{"compound": "hcp Re", "space_group": "P63/mmc", "method": "optB86b-vdW", "lattice constant a [Å]": 2.765, "lattice constant c [Å]": 4.461, "experimental value": "a = 2.761, c = 4.458 Å (hcp, X-ray diffraction)"}
{"compound": "Ruddlesden-Popper Ba3Zr2S7", "space_group": "P42/mnm, No. 136", "method": "r2SCAN-L", "lattice constant a [Å]": 7.115, "lattice constant c [Å]": 25.353, "experimental value": "a = 7.079, c = 25.437 Å (n=2 Ruddlesden-Popper, with octahedral rotation, single crystal, single-crystal X-ray diffraction)"}
{"compound": "CaC2-type LuC2", "method": "vdW-DF-cx", "lattice constant a [Å]": 3.523, "lattice constant c [Å]": 6.014, "experimental value": "a = 3.563, c = 5.964 Å (diffraction)"}
{"compound": "TaCl4", "space_group": "C2/m", "method": "HSE06+D3", "lattice constant a [Å]": 11.702, "lattice constant b [Å]": 6.722, "lattice constant c [Å]": 8.111, "cell angle β [degrees]": 131.69, "experimental value": "a = 11.898, b = 6.775, c = 8.145 Å (diffraction cell quoted from ICSD 402406, on the paper's own axes)"}
{"compound": "orthorhombic Al2SiO4(OH)2", "space_group": "Pnma, No. 62", "method": "LAK", "lattice constant a [Å]": 8.973, "lattice constant b [Å]": 8.558, "lattice constant c [Å]": 4.686}
{"compound": "orthorhombic Bi2Fe4O9", "space_group": "Pbam, No. 55", "method": "r2SCAN+D4", "lattice constant a [Å]": 7.964, "lattice constant b [Å]": 8.424, "lattice constant c [Å]": 5.990, "experimental value": "a = 7.976, b = 8.444, c = 6.006 Å (orthorhombic Pbam, 300 K, neutron powder diffraction, on the paper's own axes)"}
{"compound": "orthorhombic PtSi", "space_group": "Pnma, No. 62", "method": "PBE0", "lattice constant a [Å]": 5.620, "lattice constant b [Å]": 3.569, "lattice constant c [Å]": 5.954, "experimental value": "a = 5.577 Å (diffraction, on the paper's own axes)"}
{"compound": "L21 Ru2MnSi", "method": "r2SCAN+D3", "lattice constant a [Å]": 5.859, "experimental value": "a = 5.887 Å (powder)"}
{"compound": "cyclohexasulfur (S)", "method": "BLYP", "remark": "it relaxed far from the starting structure", "lattice constant a [Å]": 19.113, "lattice constant c [Å]": 9.107, "experimental value": "a = 10.818, c = 4.28 Å (rhombohedral, S6 rings, 298 K, X-ray diffraction)"}
{"compound": "cubic PtCu3", "space_group": "Pm-3m, No. 221", "method": "BEEF-vdW", "lattice constant a [Å]": 3.761, "experimental value": "a = 3.682 Å (ordered Cu3Au type)"}
{"compound": "defect chalcopyrite HgGa2S4", "method": "vdW-DF3-opt2", "lattice constant a [Å]": 5.541, "lattice constant c [Å]": 10.280, "experimental value": "a = 5.507, c = 10.23 Å (tetragonal)"}
{"compound": "monoclinic Li2In2GeSe6", "space_group": "Cc, No. 9", "method": "vdW-DF-cx", "lattice constant a [Å]": 12.698, "lattice constant b [Å]": 7.438, "lattice constant c [Å]": 12.678, "cell angle β [degrees]": 110.22, "experimental value": "a = 12.723, b = 7.453, c = 12.67 Å (single crystal, 296 K, single-crystal diffraction, on the paper's own axes)"}
{"compound": "CuP2", "space_group": "P21/c", "method": "r2SCAN-L", "lattice constant a [Å]": 5.787, "lattice constant b [Å]": 4.821, "lattice constant c [Å]": 7.532, "cell angle β [degrees]": 112.41, "experimental value": "a = 5.8, b = 4.806, c = 7.526 Å (X-ray diffraction, on the paper's own axes)"}
{"compound": "Cs2TlAgBr6", "space_group": "Fm-3m", "method": "r2SCANh", "lattice constant a [Å]": 11.133, "experimental value": "a = 11.08 Å"}
{"compound": "cubic LaTi2Al20", "space_group": "Fd-3m, No. 227", "method": "r2SCAN", "lattice constant a [Å]": 14.653, "experimental value": "a = 14.771 Å (298 K, diffraction)"}
{"compound": "full-Heusler Ni2HfSn", "method": "PBEsol", "lattice constant a [Å]": 6.199, "experimental value": "a = 6.237 Å (AlCu2Mn type, powder)"}